Simulation summary

| Crystal | Symmetry | Case | Method | Result | expt. |
|---|---|---|---|---|---|
| Mg₄HfSnO₈ | P2/m, #10 | - | GGA-PBEsol | volume 11.2 Å³/atom | - |
| LiBr | F-43m | - | PET-OMAD-S+D3(BJ) (machine-learned potential) | volume 23.2 Å³/atom | LiBr (Fm-3m): volume = 20.81 Å³/atom (diffraction) |
| Si₅CGe₄ | R3m, #160 | uniaxial [11̄00] strain of +2% | r2SCAN meta-GGA | density of states within about 0.2 eV of the Fermi level 0.042 states/eV per atom; energy relative to the unstrained cell 3.226 meV/atom; uniaxial stress, positive in tension 2.643 GPa | - |
| CdZn₂S₃ | P3m1, #156 | -3.6% strain along [11̄00], no Poisson relaxation | GGA-PBE | hole mass (harmonic mean over directions) 0.506 m_e; energy relative to the unstrained cell 9.465 meV/atom; uniaxial stress, positive in tension -3.687 GPa | - |
| Si₂GeO₆ | C2, #5 | +2.4% biaxial strain in (001), no Poisson relaxation | GLLB-SC | mean electron effective mass 0.59 m_e | - |
| FeVCrO₄ | Imma, #74 | - | r2SCAN meta-GGA | largest spin moment on one atom 3.700 μB | - |
| cubic potassium niobate | - | +1% (001) biaxial strain | GGA-PBEsol | energy relative to the unstrained cell 3.359 meV/atom; mean in-plane stress, positive in tension 4.388 GPa | - |
| Sb₄N₃F₃ | C2/m, #12 | under an applied pressure of 12 GPa | GGA-PBEsol | longest distance from N to its first shell of neighbours 2.894 Å; change in volume -14.83 % | - |
| BiIn₂GaO₆ | R3, #146 | - | SevenNet-l3i5 (machine-learned potential) | lowest optical phonon at the zone centre (negative if imaginary) 97.17 cm⁻¹ | - |
| V₄Ni₄PbSi₃ | P4̄3m, #215 | - | MACE-MPA-0 (machine-learned potential) | lowest optical phonon at the zone centre (negative if imaginary) 96.31 cm⁻¹ | - |
| hcp Tc | P63/mmc | at 10 GPa | SCAN | volume 13.7 Å³/atom | Tc (P63/mmc) at ambient pressure: volume = 14.30 Å³/atom (diffraction) |
| Sr₃Fe₂O₅Br₂ | I4/mmm, #139 | - | GGA-PBE | net magnetic moment 0.69 μB/atom | - |
| TiInN₂ | C2/m, #12 | uniaxial [010] strain of -0.5% | GGA-PBE | density of states within about 0.2 eV of the Fermi level 0.414 states/eV per atom; energy relative to the unstrained cell 0.305 meV/atom; uniaxial stress, positive in tension -1.602 GPa | - |
| Ti3Nb3Al2C4 | P-3m1 | - | SevenNet-l3i5 (machine-learned potential) | shear modulus (Hill average) 85.43 GPa; Young's modulus (Hill average) 221.3 GPa; elastic constant C11 314.6 GPa; elastic constant C12 126.2 GPa; elastic constant C13 116.4 GPa; elastic constant C33 277.6 GPa | - |
| YH2F | P4/mmm | - | HSE06@PBE | calculated smallest direct gap 3.825 eV | - |
| IrCoAgAl | F-43m | - | GGA-PBE | lowest optical phonon at the zone centre (negative if imaginary) 129.6 cm⁻¹ | - |